{"compound": "Heusler Ni2VGa", "method": "OFR2", "lattice parameter a [Å]": 5.725, "observed": "a = 5.806 Å (diffraction)"}